Computed values

Formula; Symmetry; Case; Theory; Remark; Result; experiment
Ta3NbRu4Sb4; P-43m, no. 215; -; PBEsol; -; "polycrystalline longitudinal sound velocity 5.144 km s⁻¹; vt (polycrystal) 2.602 km s⁻¹; Debye temperature from elastic constants 324.6 K"; -
ScInN2; R3m, no. 160; -; PBEsol; without LO-TO splitting; highest-frequency Γ mode without LO–TO splitting 587 cm⁻¹; -
RbLiS; P4/nmm, no. 129; -; PET-OMAD-S (machine-learned potential); -; "single-crystal elastic constant C44 13.78 GPa; Voigt-Reuss-Hill Poisson ratio ν_VRH 0.227; polycrystalline longitudinal sound velocity 4.056 km s⁻¹; vt (polycrystal) 2.412 km s⁻¹; Debye temperature from elastic constants 280.1 K"; -
AuIn2; Fm-3m; +2% biaxial strain in the (111) plane; WC+SOC; -; calculated band gap Eg 0.00 eV; unstrained AuIn2 (Fm-3m): band gap 0 eV (a metal, no gap)
ZrO2; P42/nmc; -; PET-OMat-S (machine-learned potential); -; atomic volume 11.6 Å3/atom; volume 11.13 Å³/atom (diffraction)
ZnSiN2; R-3m; -; PBEsol; -; "cell parameter a 2.818 Å; cell parameter along the c axis 14.88 Å; calculated density 5.912 g/cc; average nearest-neighbor distance 1.984 Å; shortest N–X distance (X in the first shell) 1.915 Å; maximum distance from N to its first-shell neighbors 1.915 Å"; -
Ga3NAs2; I-4m2, no. 119; -; PET-OMAD-S (machine-learned potential); without LO-TO splitting; highest-frequency Γ mode without LO–TO splitting 436 cm⁻¹; -
NaTl-type LiZn; -; strained +5.4% in shear between [001] and [110]; PBEsol; -; room-temperature resistivity 7.7 μΩ cm; -